DFT-r2SCAN gives ReNi23Si8 [P4/mmm] a volume of 11 Å³ per atom.

DFT-r2SCAN gives Ti4IrSe8 [P-3m1, No. 164] a volume of 20 Å³ per atom.

DFT-r2SCAN predicts that Pt3AuSi [P4/nmm] has a volume of 16 Å³ per atom.

DFT-r2SCAN predicts that Na2Si5O11 [Cmc21, No. 36] has a volume of 14 Å³ per atom.

DFT-r2SCAN gives InGaS2 [P21/m, No. 11] a volume of 25 Å³ per atom.

r2SCAN+rVV10 predicts that Mg2CdBe2Te5 [P21, No. 4] has a volume of 29 Å³ per atom.

DFT-r2SCAN gives Rb2PdPt [P21/m, No. 11] a volume of 34 Å³ per atom.

DFT-r2SCAN predicts that VMnSi4 [P6422] has a volume of 12 Å³ per atom.

r2SCAN+rVV10 gives Na3GeTeSe2 [P21/c, No. 14] a volume of 27 Å³ per atom.

r2SCAN+rVV10 gives LaMgAgAs2 [P3m1, No. 156] a volume of 24 Å³ per atom.

r2SCAN+rVV10 predicts that PbSnTe2 [R-3m, No. 166] has a volume of 33 Å³ per atom.

DFT-HSE06 gives Al8C3N4 [R-3m, No. 166] a volume of 11 Å³ per atom. Measurements on it find a volume of 10.93 Å³/atom (diffraction).